hybrid DFT (HSE06) predicts that NiO (nickel oxide) (R-3m, no. 166) (-1.5% strain applied along the [11-20] axis) (remark: doubtful: the k-points may have missed a band edge, or a crossing of bands) has a calculated energy band gap of 4.58 eV. Measurements on unstrained NiO (R-3m) find a band gap of 3.5 eV (4 K, optical reflectivity).
LDA+SOC predicts that NaLi2P (R3m, no. 160) has a calculated energy band gap of 0.48 eV.
DFT (LDA) predicts that K2AgSb (Cmcm) has a calculated energy band gap of 1.05 eV.
MS1 predicts that Ca4SnP (P4/mmm, no. 123) has a calculated energy band gap of 0.00 eV.
hybrid DFT (HSE06) gives TiRuIr6 (P4/mmm, no. 123) a calculated energy band gap of 0.00 eV.
DFT (PBEsol) predicts that Zr2SnS2Se4 (P3m1, no. 156) has a calculated energy band gap of 0.19 eV.
hybrid DFT (HSE06) predicts that marcasite FeTe2 (Pnnm) (at 1.5 GPa) has a calculated energy band gap of 1.11 eV. Experimentally, FeTe2 (Pnnm) at ambient pressure has a band gap of 0.35 eV (electrical transport).
DFT (LDA) gives Y2Au2In (Cmmm) a calculated energy band gap of 0.00 eV.
DFT (r2SCAN) gives VWAgPt (Pmmm, no. 47) a calculated energy band gap of 0.00 eV.
DFT (PBEsol) gives K4SiCN4 (C2/m, no. 12) a calculated energy band gap of 1.26 eV.
hybrid DFT (HSE06) predicts that SnGeBi2Te5 (R3m) has a calculated energy band gap of 0.40 eV.
hybrid DFT (HSE06) gives CaMg5Se6 (C2/m, no. 12) (biaxial ε∥ = -1%, (100) plane) a calculated energy band gap of 3.03 eV.